Simulation summary

We ran GGA-PBEsol on LiFe₆Ge₃Si (No. 160) (uniaxially strained by -3.6% along [0001]) (remark: doubtful: it includes the strain energy of another functional's geometry) and found that its strain energy is -0.482 meV/atom. When V2AlC MAX phase (P63/mmc) (-2% biaxial strain in the (0001) plane) is calculated with r²SCAN, the strain perpendicular to the (0001) plane is 1.183 %. When BaSrZrTiO₆ (No. 216) ((001)-plane biaxial strain: +1%) is calculated with B3LYP, the theoretical minimum vertical band gap is 4.150 eV. When LaYHf₂O₇ (No. 74) ((100)-plane biaxial strain: +1%) is calculated with GGA-PBEsol, the hole conductivity effective mass (directional harmonic mean) is 0.729 m₀, the strain energy is 2.671 meV/atom and the average in-plane stress (tensile positive) is 3.387 GPa. We ran GGA-PBE on PbSb2O6-type CaSb2O6 (P-31m) and found that its cell volume per atom is 13.9 Å³ per atom. In the lab, it shows a volume of 13.27 Å³/atom (294 K, diffraction). We ran GGA-PBEsol on ScGaAl₂N₄ (No. 6) and found that its me* is 0.31 m₀. We ran rev-vdW-DF2 on ordered W₀.₇₅Mo₀.₂₅Se₂ (No. 187) (uniaxially strained by +1% along [112̄0]) and found that its c lattice constant is 26.10 angstrom, its ρ is 8.548 g/cc, its average nearest-neighbor distance is 2.542 angstrom, its minimum first-shell distance around W is 2.543 angstrom, its longest W bond length in the first coordination shell is 2.551 angstrom and its average strain perpendicular to the loading direction is -0.192 %. When CoNi₃Si₄ (No. 26) (+2.4% (001) biaxial strain, out-of-plane dimension fixed) is calculated with GGA-PBE, the theoretical VBM–CBM gap is 0.00 eV. We ran LAK on SnSe₂O₆ (No. 205) and found that its theoretical VBM–CBM gap is 4.04 eV. When NbWMo₂Se₈ (No. 156) ((0001)-plane biaxial strain: -2%) is calculated with PBE+D3(BJ), the strain perpendicular to the (0001) plane is 0.841 %. When PtPd₂NiSi₄ (No. 6) ((001)-plane biaxial strain: -2%) is calculated with LDA, the density of electronic states g(E) within roughly 0.2 eV on either side of the Fermi level is 0.301 states/eV per atom, the strain energy is 9.707 meV/atom and the average in-plane stress (tensile positive) is -5.290 GPa. When Al₃As₂Sb (No. 119) is calculated with GGA-PBEsol (remark: without LO-TO splitting), the ω_max(Γ) is 365 1/cm.